Simulation summary

Na2O (Pn-3m, No. 224) was studied in TPSS (remark: doubtful: it includes the strain energy of another functional's geometry), where its formation energy equals -0.97 eV per atom. Experiment gives Na2O (Fm-3m) a formation enthalpy of -418 kJ/mol (298 K, NIST-JANAF thermochemical tables). SrCaFe2O4 (P4/mmm) (1 + 1 superlattice) was studied in revPBE, where its electronic DOS in a window of about ±0.4 eV centered on the Fermi energy equals 0.440 states/eV per atom, its spin polarisation near the Fermi level equals -58.09 % and its maximum local spin moment equals 2.721 μB.